DFT results

When Cu2CsBr3 (space group Cmcm) is calculated with DFT-HSE06, the calculated band-gap energy is 3.46 eV. Experimentally, it has an optical gap of 3.89 eV (powder, photoluminescence excitation peak at room temperature).
We ran HSE06@PBE on cadmium indium selenide (CdIn2Se4) (space group I-4) (at the lattice parameters of ZnIn2Se4) and found that its calculated band-gap energy is 1.58 eV. As measured, unstrained CdIn2Se4 (β, I-4) has a band gap of 1.3 eV (indirect, absorption edge).
When SbBN2 (space group P-3m1) is calculated with DFT (LDA), the calculated band-gap energy is 1.50 eV.
When Mo6Ta (space group Fmmm) is calculated with DFT-PBE, the calculated band-gap energy is 0.00 eV.
We ran HSE06@PBE on ordered Zr0.75Hf0.25Se2 (space group P-4m2) (remark: doubtful: the step to a band edge, which was taken from another method's bands, may not hold here) and found that its calculated band-gap energy is 1.12 eV.
When a two-dimensional crystal of hafnium oxide (HfO2) (at the lattice parameters of PtO2) is calculated with optB88-vdW, the calculated band-gap energy is 5.09 eV.
We ran RPBE on Zn3CuNi2 (space group P4/mmm) ((110)-plane biaxial strain: +2%, cell clamped out of plane) and found that its calculated band-gap energy is 0.00 eV.
We ran DFT-HSE06 on h-boron nitride and found that its calculated band-gap energy is 4.79 eV. Experiment gives BN (P63/mmc) a band gap of 6.0 eV (hexagonal (α-BN), approximate).
We ran DFT-PBEsol on ordered GeZr0.5Ti0.5O3 (space group I4mm) and found that its calculated band-gap energy is 1.51 eV.
We ran DFT-HSE06 on Bi2Sb4Te9 (space group P-3m1) (-3% biaxial strain in the (0001) plane) and found that its calculated band-gap energy is 0.57 eV.
We ran HSE06@PBE on ilmenite sodium bismuthate (space group R-3) and found that its calculated band-gap energy is 2.40 eV. Measurements on it find a band gap of 2.6 eV.
We ran revTPSS on MgPbGe2N4 (space group Cm) (at 4 GPa) and found that its calculated band-gap energy is 1.13 eV.
We ran DFT-HSE06 on ordered In0.8Ga0.2P (space group I-4m2) and found that its calculated band-gap energy is 1.35 eV. Experiment gives In0.8Ga0.2P (alloy, F-43m) a band gap of 1.54 eV (single crystal, 300 K, direct, absorption).
When HgMg2O3 (space group P-3m1) is calculated with DFT (LDA), the calculated band-gap energy is 0.92 eV.
We ran DFT-PBEsol on rutile-type zirconia (space group P42/mnm) (-1% biaxial strain parallel to (001)) and found that its calculated band-gap energy is 3.61 eV. When unstrained ZrO2 (phase not stated) is measured, the band gap is 5.8 eV.
When LiSbSe2 (space group Cm) (+1.5% biaxial strain parallel to (001)) is calculated with DFT (LDA) (remark: doubtful: the gap is so narrow that the bands may be crossed or inverted), the calculated band-gap energy is 0.10 eV.
When ordered LiTa0.5Nb0.5O3 (space group R3) (-2.25% biaxial strain parallel to (11-20)) is calculated with HSE06@PBE, the calculated band-gap energy is 5.53 eV.
When ZrLa2MgO6 (space group P21/c) is calculated with DFT-PBEsol, the calculated band-gap energy is 4.25 eV.
We ran GW (G0W0 from PBEsol) on CdI2-type hafnium diselenide and found that its calculated band-gap energy is 0.87 eV. Measurements on it find a band gap of 1.13 eV (n-type).
When HgPb2SeTe2 (space group P-3m1) is calculated with DFT (LDA), the calculated band-gap energy is 0.00 eV.
When GeC4 (space group R3m) is calculated with GFN1-xTB (tight binding), the calculated band-gap energy is 1.36 eV.
When Ni3PtFe2Mn2 (space group Amm2) (-0.5% axial strain in the [100] direction) is calculated with WC, the calculated band-gap energy is 0.00 eV.
When zinc sulfide (ZnS) (space group P3m1) (+2.4% biaxial strain parallel to (0001)) is calculated with DFT-PBE, the calculated band-gap energy is 1.76 eV. Measurements on unstrained ZnS (F-43m) find a band gap of 3.72 eV (single crystal, 300 K).
When orthorhombic calcium fluoride is calculated with PBE0@PBE, the calculated band-gap energy is 10.43 eV. Measurements on CaF2 (Fm-3m) find a band gap of 12.0 eV.